First-principles data

| Formula | Symmetry | Case | measured | Functional | Remark | Result |
|---|---|---|---|---|---|---|
| MgMnSe2 | P-4m2 | (001) plane strained biaxially by -1% | - | mTASK | - | net moment 1.25 μB/atom |
| PtNi5 | P-62m | - | - | DFT-PBEsol | - | net moment 0.59 μB/atom |
| LaPt2Ga2 | P4/nmm | - | - | DFT-PBEsol | doubtful: the cell is unstable against strain in DFT | elastic constant C11 146.2 GPa; elastic constant C12 97.23 GPa; elastic constant C13 130.8 GPa; elastic constant C33 166.6 GPa; elastic constant C44 46.82 GPa |
| HfZr3Co4Pd4In4 | P-43m | - | - | MACE-MPA-0 (machine-learned potential) | - | shear modulus (Hill average) 31.23 GPa; Young's modulus (Hill average) 86.79 GPa; elastic constant C11 144.3 GPa; elastic constant C12 124.5 GPa; elastic constant C44 63.90 GPa; Poisson's ratio (Hill average) 0.390 |
| Se | P42/mnm | - | Se (P21/c): volume = 29.25 Å³/atom (150 K, diffraction) | r²SCAN+D3(BJ) | doubtful: the k-mesh, or the interpolation on it, may be too coarse | volume 26.6 Å³/atom |
| ramsdellite TiO2 | Pnma | (100) plane strained biaxially by -1% | unstrained TiO2 (phase not stated): band gap = 3.1 eV (298 K) | DFT-HSE06 | - | theoretical band gap 4.18 eV |
| Na3PuO4 | Fmmm | (001) plane strained biaxially by +1.2% | - | DFT-PBEsol | - | largest spin moment on one atom 2.623 μB; energy relative to the unstrained cell 1.502 meV/atom; mean in-plane stress, positive in tension 1.498 GPa |
| CrFe2Ni9 | P4/mmm | - | - | WC | - | theoretical band gap 0.00 eV |
| BaYSe2F | P4/mmm | - | - | DFT (LDA) | - | lowest optical phonon at the zone centre (negative if imaginary) 32.99 cm⁻¹ |
| Ru2Co3PtAl6 | P4/mmm | - | - | TPSS | - | net moment 0.05 μB/atom |
| SbInO3 | Cm | - | - | DFT (LDA) | - | volume 15.2 Å³/atom |
| BaBiO3 | Fm-3m | - | - | DFT-PBEsol | - | theoretical band gap 0.00 eV |
| W3MoO12 | Pmmm | (010) plane strained biaxially by -0.8% | - | DFT-r2SCAN | - | volume 13.6 Å³/atom |
| VCu7 | Fm-3m | - | - | DFT-PBEsol | - | elastic constant C44 83.51 GPa; largest spin moment on one atom 2.040 μB; Poisson's ratio (Hill average) 0.359; longitudinal speed of sound in a polycrystal 5.086 km/s; transverse speed of sound in a polycrystal 2.388 km/s; elastic Debye temperature 351.5 K |
| ZnAs2Te | R3m | +1% (0001) biaxial strain, out-of-plane dimension fixed | - | LC-ωPBE | - | theoretical smallest direct gap 4.703 eV |
| YLuCd2P2O2 | P2/m | using the YLuZn2P2O2 cell parameters | - | DFT-PBEsol | - | onset of strong absorption (10 per μm) 2.617 eV; reflectance at 589 nm 32.55 %; refractive index at 589 nm 3.654; extinction coefficient at 589 nm 0.100; refractive index at 193 nm 1.452; extinction coefficient at 193 nm 2.248 |
| VW3S4Te4 | P3m1 | - | - | rVV10 | doubtful | largest spin moment on one atom 0.666 μB |
| InAl3S4 | P63mc | - | - | TASK | - | theoretical band gap 2.30 eV |
| Ni3Ga | I4/mmm | +0.75% [110] uniaxial strain | - | SOGGA11 | doubtful: the average over energy may be far from the value at the Fermi level itself, and can even change the other way | density of states within about 0.2 eV of the Fermi level 1.539 states/eV per atom |
| BaSiSb2O8 | C2/m | - | - | BEEF-vdW | doubtful: it includes the strain energy of another functional's geometry | energy of formation -1.89 eV/atom |
| D022 VPt3 | I4/mmm | spins antiparallel between neighbouring (001) planes | VPt3 (TiAl3 type (DO22), I4/mmm): a = 3.86 Å | DFT-PBEsol | - | lattice constant a 3.844 Å; lattice constant c 7.793 Å; density 18.35 g/cm³; mean distance to the nearest neighbour 2.718 Å |
| NaH6PO6 | P212121 | under 2.5 GPa pressure | - | DFT-PBEsol | - | static permittivity 6.7 |
| Ta3Hg | Pm-3n | - | - | OFR2 | - | volume 18.1 Å³/atom |
| MgZn3O4 | Pmc21 | - | - | DFT-r2SCAN | - | lattice constant a 3.251 Å; lattice constant b 11.24 Å; lattice constant c 5.191 Å; density 4.981 g/cm³; mean distance to the nearest neighbour 1.968 Å; shortest distance from O to its first shell of neighbours 1.957 Å |
| TiCu2 | Cmcm | - | - | DFT-r2SCAN | - | density 7.306 g/cm³; mean distance to the nearest neighbour 2.581 Å; lattice constant a 3.739 Å; lattice constant b 11.06 Å; lattice constant c 3.845 Å; mean distance from the Cu site to its first shell of neighbours 2.646 Å |
| NbHfPt2Te8 | C2/m | - | - | rVV10 | without LO-TO splitting | top optical phonon 198 cm-1 |
| YAuOSe | Cmme | - | - | evGW0@PBEsol | - | theoretical smallest direct gap 0.858 eV |
| Zr2V3Mo2 | R-3m | - | - | MACE-MPA-0 (machine-learned potential) | doubtful: it relaxed to a cell whose proportions differ from the given one's by over 8% | volume 16.6 Å³/atom |
| Sc2FeCo3 | R-3m | (0001) plane strained biaxially by +1.6% | - | DFT-PBEsol | doubtful | lattice constant c 11.31 Å; strain normal to the (0001) plane -0.835 % |
| AgBC4P4 | P-43m | - | - | DFT-PBEsol | - | static permittivity 4.1 |
| Hf2Zr4RuSn2 | Amm2 | - | - | DFT-HSE06 | - | volume 21.5 Å³/atom |
| Mg3HgZn4Se8 | P3m1 | (0001) plane strained biaxially by -3% | - | BEEF-vdW | - | energy relative to the unstrained cell 14.22 meV/atom; mean in-plane stress, positive in tension -2.961 GPa |